Within LDA, In2AlPAs2 (Cm) is found to have a cell length a of 13.64 Å, a b-axis length of 4.130 Å, a length of lattice vector c of 5.828 Å, a mass density of 4.888 g cm⁻³, a mean nearest-neighbor separation of 2.443 Å and a conventional unit cell angle β of 115.1 deg.
Within GGA-PBE, CsCl-type LaZn (Pm-3m) is found to have an atomic volume of 26.6 A^3/atom. When it is measured, the volume is 26.37 Å³/atom (diffraction).
The (110) surface plane of zinc blende GaAs (F-43m) (film thickness 10.2 Å) was studied in LDA, where its E_vac − E_VBM equals 5.13 eV. When the (110) surface of GaAs (F-43m) is measured, the ionisation energy is 5.5 eV (zinc blende, single crystal, (110) face, cleaved in UHV).
An atomically thin sheet of Bi₂Te₂Se (R3m) (2L) was studied in PBE+D3(BJ) (remark: doubtful), where its EA equals 5.06 eV.
A slab cut parallel to the (110) plane of CsI (about 11 Å thick, with rubidium in place of the outermost cesium) was studied in HSEsol, where its E_vac − E_VBM equals 6.06 eV.
Within GGA-PBE, HfTiN (Cmmm) is found to have a cell length a of 7.030 Å, a b-axis length of 7.561 Å and a length of lattice vector c of 3.154 Å.
Bi-I was studied in LDA (remark: doubtful), where its DOS within ~0.2 eV of EF equals 0.045 states/eV per atom.
Within GGA-PBEsol, a neutral As vacancy (VAs) in chalcopyrite ZnSiAs₂ (I-42d) (32-atom host supercell) (remark: doubtful: the moment doesn't fit the electron count, so bands are partly filled on this k-mesh) is found to have a net spin magnetic moment per cell of 0.848 μB and a maximum local spin moment of 0.088 μB.
GaAl₂AsP₂ (Imm2) was studied in MACE-MPA-0+D3(BJ) (machine-learned potential), where its atomic volume equals 21.0 A^3/atom.
Within MACE-MPA-0 (machine-learned potential), GaScO₃ (R32) is found to have a modulus of rigidity (Hill average) of 76.43 GPa, a Hill-averaged Young's modulus of 200.5 GPa, a C11 of 305.0 GPa, a C12 of 140.8 GPa, a C13 of 112.1 GPa and a C33 of 264.7 GPa.
An atomically thin sheet of PbBr₂ (Cmce) (3L) was studied in LDA, where its cleaving energy equals 0.15 J m-2.
TaP (P-6m2) (-1.2% biaxial strain in the (0001) plane) was studied in PW91, where its DOS within ~0.4 eV of EF equals 0.175 states/eV per atom.